DFT results

Q: What does SevenNet-l3i5+D3(BJ) (machine-learned potential) give for NaMn2InTe4 in I-42m (+4.5% uniaxial strain along [110], other dimensions held)?
A: The strain energy per atom is 10.28 meV/atom and the uniaxial tensile stress (negative in compression) is 2.156 GPa.

Task: estimate the GFN1-xTB (tight binding) result for SiGe in P3m1 ((0001) plane strained biaxially by -0.8%) (remark: without LO-TO splitting).
Answer: maximum zone-center phonon frequency (no LO-TO splitting) 450 1/cm
In the lab, Si0.5Ge0.5 (diamond-type random alloy, Fd-3m) shows a highest zone-centre phonon of 490 cm⁻¹ (film, 300 K, Raman scattering).

Task: estimate the GFN1-xTB (tight binding) result for HfTi₃V₂N₆ in Pmm2.
Answer: volume per atom 8.6 A^3/atom

Q: What does PBE+D3(BJ) give for HfSSe in Pm ((001) plane strained biaxially by -1%)?
A: The first-shell Se bond distance (max.) is 2.666 Å and the (001) out-of-plane strain is 0.383 %.

Task: estimate the GGA-PBE result for Cs3RbF4 in Cmmm (+0.75% uniaxial strain along [100]).
Answer: a-axis length 8.601 Å, b 12.05 Å, unit-cell edge length c 4.246 Å, crystallographic density Dx 4.227 g/cm^3, mean NN distance 2.987 Å and shortest Rb–X distance (X in the first shell) 2.954 Å

Task: estimate the PET-OMat-S (machine-learned potential) result for Zn₂Sn₃O₈ in C2/m (at p = 1.5 GPa).
Answer: volume per atom 12.8 A^3/atom

Task: estimate the PET-MAD-S 1.6 (machine-learned potential) result for Pt₃Cd₃Ga₂ in Pmm2 (at p = 16 GPa).
Answer: volume per atom 15.3 A^3/atom

Q: What does LDA (VWN) give for Na₂O in Pn3̄m?
A: The calculated VBM–CBM gap is 0.64 eV.